First-principles data

We ran WC on KIn₂Ga (space group F4̄3m) and found that its formation energy is 0.02 eV per atom. We ran PBEsol on SnGeO₄ (space group Pmn2₁) ([100] axis strained uniaxially by +2%) and found that its volume is 10.9 Å³ per atom. We ran r2SCAN on ZrTiGe₂Si₂ (space group C2) (+2% (001) biaxial strain) and found that its a-axis length is 5.155 Å, its b-axis length is 8.839 Å, its cell length c is 5.096 Å, its calculated density is 5.636 g/cc, its mean nearest-neighbour distance is 2.642 Å and its smallest first-neighbour distance of silicon is 2.627 Å. We ran LDA on ScInN2 (space group R-3m) (-2.25% uniaxial strain along [0001], other dimensions held) and found that its strain energy is 7.042 meV atom⁻¹ and its axial stress under uniaxial loading (tensile positive) is -8.706 GPa. We ran GFN1-xTB (tight binding) on WMo₃Se₈ (space group P6̄m2) (remark: doubtful: it relaxed to a cell whose proportions differ from the given one's by over 8%) and found that its volume is 19.7 Å³ per atom. When orthorhombic tridymite (silica) (space group C222₁) ([100] axis strained uniaxially by +1.5%) is calculated with rigid-ion Morse (force field), the volume is 15.5 Å³ per atom. Measurements on unstrained SiO2 (C2221) find a volume of 15.08 Å³/atom (diffraction). We ran PET-OMat-S (machine-learned potential) on HfPd₆Ge₃Si₃ (space group P6̄m2) and found that its formation energy is -0.34 eV per atom. We ran optB88-vdW on GaAl2Sb2As (space group P3m1) and found that its formation energy is -0.28 eV per atom. We ran PBEsol on AgGeAs (space group P42/mmc) and found that its calculated density is 6.449 g/cc, its mean nearest-neighbour distance is 2.547 Å, its a-axis length is 4.896 Å, its cell length c is 5.487 Å and its average distance from the Ge site to its 4 nearest neighbors is 2.775 Å. When MgAl₂ZrO₆ (space group Pmma) (Pmma ordered phase, 67% dissimilar pairs) is calculated with rigid-ion Morse (force field), the volume is 9.7 Å³ per atom. When SrZrO₂I₂ (space group P4mm) is calculated with PBE+D3(BJ), the formation energy is -2.56 eV per atom. We ran rev-vdW-DF2 on TaNbW₂ (space group F4̄3m) and found that its softest optical mode frequency at q = 0 (negative if unstable) is 161.4 cm-1. When Mg₃F₂Br₄ (space group I4/mmm) (+2.4% (001) biaxial strain) is calculated with PBEsol, the (001) out-of-plane strain is -0.356 %. We ran PBE+U on La₄TiCr₂O₁₂ (space group R3̄) and found that its volume is 12.3 Å³ per atom. We ran PBE+U on calcium-ferrite-type CaCo₂O₄ and found that its maximum local spin moment is 0.000 μB. When Cd₃ZnTe₂Se₂ (space group Amm2) ([001] axis strained uniaxially by -2.4%) is calculated with r2SCAN, the maximum distance from Cd to its first-shell neighbors is 2.806 Å and the strain averaged over the two transverse directions is 0.968 %.